Calculated properties

Within r2SCAN+D3(BJ)-ATM, the (0 1 0) face of Ca2LaTaO6 (C2/m) (5.9 Å slab) is found to have a calculated band gap of 3.14 eV.
Sc2MnCo3 (P-3m1) was studied in PBEsol+DMFT, where its calculated band gap equals 0.00 eV.
Within HSE03, a (001) film of VPd (about 12 Å thick, with Ni for the outermost Pd) is found to have a calculated band gap of 0.00 eV.
CaPbGeO4 (Fdd2) was studied in HSE06 hybrid DFT, where its calculated band gap equals 4.20 eV.
Within TM, PtPd5 (C2/m) is found to have a calculated band gap of 0.00 eV.
Within HSEsol, the (0 0 1) face of IrGe4 (Ccce) (8.5 Å slab) is found to have a calculated band gap of 0.00 eV.
Within HSE06 hybrid DFT, a film, in (010) orientation, of SrAu2AgGe (t_film ≈ 9 Å, surface ∥ parent {100}_tet, Si replacing the outermost Ge) is found to have a calculated band gap of 0.00 eV.
Within DFT (PBEsol), TiSe2O6 (P2_1/c) is found to have a calculated band gap of 2.51 eV.
Within HSE06 hybrid DFT, Hf2Ni2AlSb (I-42d) is found to have a calculated band gap of 0.65 eV.
Within evGW@r2SCAN, HfSi6C7 (Imm2) is found to have a calculated band gap of 1.60 eV.
Within GW (G₀W₀@r2SCAN), MgMn2F6 (R-3) is found to have a calculated band gap of 6.60 eV.
Within MGGAC, the (11-20) face of Ca2Zn2SiGe (P-6m2) (8.4 Å slab) is found to have a calculated band gap of 0.71 eV.
The (101) surface of MgTiAu4 (P4/mmm) (12.7 Å film) was studied in HSE06 hybrid DFT, where its calculated band gap equals 0.00 eV.
Within rVV10, a free-standing 2D crystal of palladium selenite (PdSeO3) (C2/m) (1-layer) is found to have a calculated band gap of 0.23 eV. In experiments on PdSeO3 (P21/m), the optical gap is 2.71 eV (nanostructure, 2 layers, UV-vis absorption).
Within HSE06 hybrid DFT, the (110) surface of MgLa3Al2 (P4/mmm) (5.3 Å film) is found to have a calculated band gap of 0.00 eV.
Within SCAN, Sr2Sc2O5 (C2/m) is found to have a calculated band gap of 4.19 eV.
PbSnS2 (P2_1/c) was studied in r2SCAN meta-GGA, where its calculated band gap equals 1.34 eV. When PbSnS2 (Pnma) is measured, the optical gap is 1.05 eV.
Cs4RbKAs2 (P-6m2) was studied in DFT-LDA, where its calculated band gap equals 0.00 eV.
TaFe4Al3 (P4/mmm) was studied in HSE06 hybrid DFT, where its calculated band gap equals 0.00 eV.
Within HSE06 hybrid DFT, Cs4Li4SeS3 (Cm) is found to have a calculated band gap of 3.06 eV.
The (1 0 0) face of BaSrRu2O6 (I-42m) (11.1 Å slab) was studied in HSE06 hybrid DFT (remark: doubtful), where its calculated band gap equals 0.65 eV.
Within HSE06 hybrid DFT, silver arsenate (Ag3AsO4) (R3c) is found to have a calculated band gap of 1.39 eV. As measured, Ag3AsO4 (P-43n) has a band gap of 1.6 eV (powder).
Within HSE06+D3(BJ), a free-standing 2D crystal of vanadium diselenide (VSe2) (P6_3/mmc) (2-layer) is found to have a calculated band gap of 0.00 eV.
Sr3CaSn2O8 (Amm2) was studied in HSE06 hybrid DFT, where its calculated band gap equals 4.52 eV.
CaCdNb4O12 (C2/m) was studied in DFT (PBEsol), where its calculated band gap equals 3.23 eV.
Within GAM, SrScCuTe3 (Cmcm) is found to have a calculated band gap of 0.33 eV.
Sr2CaYMg8Pt4 (Cm) was studied in DFT (PBEsol), where its calculated band gap equals 0.00 eV.
The (1 0 0) face of K2LiScCl6 (I4/m) (3.4 Å slab) was studied in r2SCAN meta-GGA, where its calculated band gap equals 2.59 eV.
Within N12, a (001) film of ZrGa2Al3 (about 12 Å thick (on the ordered crystal's own axes), with In for the outermost Al) is found to have a calculated band gap of 0.00 eV.
MgHgI2 (R-3m) was studied in DFT-LDA, where its calculated band gap equals 2.79 eV.
Within DFT-LDA, the (1 1 0) face of FeZn (P4/mmm) (7.1 Å slab) is found to have a calculated band gap of 0.00 eV.
Within HSE06 hybrid DFT, the (100) surface of LaBiTe (Pnma) (16.0 Å film) is found to have a calculated band gap of 0.00 eV.